Simulation summary

Compound & Symmetry & Case & Functional & Remark & Result & observed \\
\hline
C6 Si5 Ta1 & P3m1 & - & r2SCAN & - & density of states within about 0.4 eV of the Fermi level 0.173 states/eV per atom & - \\
K4HClBr2 & P2/m & +0.75% biaxial strain in the (001) plane & PBEsol+D3 & - & energy relative to the unstrained cell -0.004 meV/atom; mean in-plane stress, positive in tension 0.166 GPa & - \\
PtCu2Al4 & Cmmm & - & PBEsol & - & density of states within about 0.2 eV of the Fermi level 0.187 states/eV per atom; shear modulus (Hill average) 71.85 GPa; Young's modulus (Hill average) 183.8 GPa; Poisson's ratio (Hill average) 0.279; longitudinal speed of sound in a polycrystal 5.767 km/s; transverse speed of sound in a polycrystal 3.194 km/s & - \\
Pt1 S2 Se2 Ti1 & P-3m1 & - & HSE06+D3(BJ) & - & density of states within about 0.2 eV of the Fermi level 0.119 states/eV per atom; shear modulus (Hill average) 33.60 GPa; Young's modulus (Hill average) 82.78 GPa; elastic constant C11 156.1 GPa; elastic constant C12 44.66 GPa; elastic constant C13 24.82 GPa & - \\
Ba2 Bi1 O2 Sb1 Te3 & Cm & - & DD-RSH-CAM & - & computed band gap 1.36 eV & - \\
Zn4InGaO7 & P63/mmc & -1.2% biaxial strain in the (0001) plane & BEEF-vdW & - & energy relative to the unstrained cell 3.106 meV/atom; mean in-plane stress, positive in tension -3.070 GPa & - \\
NbS2 & R-3m & -1% biaxial strain in the (0001) plane & r2SCAN+D3(BJ) & - & density of states within about 0.2 eV of the Fermi level 0.577 states/eV per atom; mean Fermi velocity 4.557 10⁵ m/s; energy relative to the unstrained cell 2.361 meV/atom; mean in-plane stress, positive in tension -1.967 GPa & - \\
S1 Se1 W1 & P-3m1 & -2.4% biaxial strain in the (0001) plane & r2SCAN+rVV10 & - & computed band gap 1.08 eV & S1 Se1 W1 (P3m1): optical gap = 1.89 eV (film, 1 layer, 4 K, reflectance contrast and photoluminescence) \\
Pt5 Rh1 Y2 Zr4 & I4/mmm & - & PBEsol & - & volume 19.0 Å³/atom & - \\
Ga1 Pt1 & P6_3/mmc & - & TPSS & doubtful & mean Fermi velocity 10.34 10⁵ m/s & - \\
Mg2NiCu & P4/mmm & - & r2SCAN & - & volume 14.4 Å³/atom & - \\
Be1 O1 & Pm-3n & at 10 GPa & HSE06 & - & computed smallest direct gap 7.205 eV & Be1 O1 (P63mc) at ambient pressure: band gap = 10.59 eV (ground-state structure, not zinc-blende; at Γ) \\
Mo1 W2 & Cmmm & - & r2SCAN & - & lowest optical phonon at the zone centre (negative if imaginary) 123.1 cm⁻¹ & - \\
MnZnSn & P4/nmm & on the lattice of MnZnGe & HISS & without LO-TO splitting & top optical phonon 255 cm-1 & - \\
Mg1 Sb2 Sr2 & Cmc2_1 & - & HSE06 & - & computed band gap 1.42 eV & - \\
N1 O3 Y3 & R-3m & - & PET-OMAD-S (machine-learned potential) & - & shear modulus (Hill average) 46.75 GPa; Young's modulus (Hill average) 117.5 GPa; elastic constant C11 201.5 GPa; elastic constant C12 107.8 GPa; elastic constant C13 48.46 GPa; elastic constant C33 65.71 GPa & - \\
Cd1 In3 Mg2 Sc6 & C2/m & +2.4% biaxial strain in the (100) plane, other dimensions held & PBEsol & without LO-TO splitting & top optical phonon 274 cm-1 & - \\
Ag1 Mg4 Sc1 & P4/mmm & - & r2SCAN & - & lowest optical phonon at the zone centre (negative if imaginary) 83.56 cm⁻¹ & - \\
Ag1 Cl3 Mg1 & P-31m & +2.4% biaxial strain in the (11-20) plane & HSE06 & - & computed smallest direct gap 4.601 eV & - \\
pyrite-type MgTe2 & Pa-3 & - & PET-OMAD-S (machine-learned potential) & - & Poisson's ratio (Hill average) 0.257; longitudinal speed of sound in a polycrystal 3.670 km/s; transverse speed of sound in a polycrystal 2.098 km/s; elastic Debye temperature 227.1 K & - \\
Ge1 Pb3 Sn2 & P3m1 & - & HSE03 & - & density of states within about 0.2 eV of the Fermi level 0.158 states/eV per atom & - \\
ordered Ge0.125Si0.875 & Pmm2 & - & Tersoff (force field) & - & volume 20.3 Å³/atom & - \\
RuSF & P3m1 & - & r2SCAN+rVV10 & - & energy of formation -1.02 eV/atom & - \\
Ag5 Ba2 La1 S1 Se5 & Cm & +1% biaxial strain in the (010) plane, other dimensions held & HSE06 & - & computed band gap 2.02 eV & - \\
Zr2TiC3 & I4/mmm & - & HISS & - & computed band gap 0.00 eV & - \\
In1 S1 Se2 Y1 & Cc & - & HSE06 & doubtful: it includes the strain energy of another functional's geometry & energy of mixing from YInSe3 and YInS3 in the R3c structure 0.331 meV/atom & - \\
B1 Br1 Cl1 I1 & P2_1/m & - & HSE06+D3 & - & computed band gap 4.53 eV & - \\
Cs1 In1 S2 & I4/mcm & - & PBEsol & - & hole mass (harmonic mean over directions) 0.681 m_e; shear modulus (Hill average) 13.02 GPa; Young's modulus (Hill average) 33.12 GPa; elastic constant C11 42.27 GPa; elastic constant C12 9.25 GPa & - \\
Mo1 O3 Y1 & Pnma & +2.4% uniaxial strain along [001] & MS-PBEl & not the ground state & net moment 0.60 μB/atom & - \\
Hg1 P2 & Pna2_1 & -0.75% uniaxial strain along [001] & PBEsol & without LO-TO splitting & top optical phonon 459 cm-1 & - \\
Zn1 Zr3 & I4/mmm & - & PBEsol & - & density of states within about 0.2 eV of the Fermi level 0.691 states/eV per atom; mean Fermi velocity 3.305 10⁵ m/s; Drude plasma energy (mean over directions) 3.209 eV; Drude plasma energy (in the basal plane) 3.331 eV; Drude plasma energy (along c) 2.951 eV; resistivity times mean free path, ρλ (mean over directions) 20.37 10⁻¹⁶ Ω m² & - \\
Ba1 Sn1 Te2 & R-3m & - & PBEsol & - & elastic constant C33 58.80 GPa; elastic constant C44 34.73 GPa; Poisson's ratio (Hill average) 0.276; longitudinal speed of sound in a polycrystal 3.349 km/s; transverse speed of sound in a polycrystal 1.862 km/s; elastic Debye temperature 185.9 K & - \\